crystal  symmetry  system  expt.  functional  remark  result
ordered WVS3.5Se0.5  P3m1  neutral vacant vanadium site (Va_V) (next to 6 S), calculated in a cell of 36 atoms  -  rVV10  doubtful  DOS spin polarization near E_F -6.99 %; total spin magnetic moment of the cell 3.101 Bohr magnetons
Zr4MnRh3  P4/mmm  (110) facet, 6.8-Å-thick slab  -  PBEsol  -  DOS spin polarization near E_F -26.18 %; largest atomic spin magnetic moment 2.538 Bohr magnetons
perovskite strontium ferrate(IV)  -  substitutional P impurity at the O site (PO), substitution level 1/24  -  r²SCAN-L  doubtful  DOS spin polarization near E_F -44.99 %
MnAuAg  I4mm  (110) facet, 11.7-Å-thick slab  -  HSE06  doubtful  DOS spin polarization near E_F -18.33 %
IrCo2  P-6m2  (11-20) facet, 6.5-Å-thick slab  -  HSE06  not the ground state; doubtful: the run may have ended in a false, metastable or unconverged electronic or spin state  DOS spin polarization near E_F 9.33 %; largest atomic spin magnetic moment 2.322 Bohr magnetons
NaReF6  Fm-3m  (001) surface, 12.6 Å film  -  r²SCAN  -  DOS spin polarization near E_F 100 %; largest atomic spin magnetic moment 1.165 Bohr magnetons
GdCd3  P6_3/mmc  (10-10) facet, 11.4-Å-thick slab  -  r²SCAN  -  DOS spin polarization near E_F 4.94 %; largest atomic spin magnetic moment 7.026 Bohr magnetons
SrTiNiAs2  I-4m2  (100) facet, 5.9-Å-thick slab  -  r²SCAN  doubtful  DOS spin polarization near E_F -27.64 %
Pd9NiIn2  P4/mmm  -  -  PBEsol  doubtful  DOS spin polarization near E_F -13.44 %; largest atomic spin magnetic moment 0.451 Bohr magnetons
CoAg3Zn4  P4/mmm  (110) facet, 6.0-Å-thick slab  -  PBEsol  -  DOS spin polarization near E_F -39.09 %; largest atomic spin magnetic moment 1.167 Bohr magnetons
BaIr  R-3m  neutral vacant Ba site (VBa), calculated in a cell of 28 atoms  -  r²SCAN+rVV10  -  DOS spin polarization near E_F -12.52 %; largest atomic spin magnetic moment 0.634 Bohr magnetons
EuIn4  -  slab cut parallel to the (110) plane, around 9 angstroms thick, outermost indium swapped out for magnesium  -  PBEsol  -  DOS spin polarization near E_F 45.30 %; largest atomic spin magnetic moment 6.912 Bohr magnetons
L21 FeCo2Ge  -  substitutional Mg impurity at the Co site (MgCo), substitution level 1/16  -  PBEsol  doubtful  DOS spin polarization near E_F -63.87 %
TaCo2Al  Fm-3m  -  -  HSE06  doubtful  DOS spin polarization near E_F 54.28 %
KFeF3  Pm-3m  -  ordered moment = 4.42 μB (for Fe)  r²SCAN  -  DOS spin polarization near E_F -100 %; largest atomic spin magnetic moment 3.598 Bohr magnetons
ScNbCo4  F-43m  neutral Nb-on-Sc antisite (NbSc), calculated in a cell of 24 atoms  -  HSE06  -  DOS spin polarization near E_F 8.58 %; total spin magnetic moment of the cell 21.53 Bohr magnetons; largest atomic spin magnetic moment 1.782 Bohr magnetons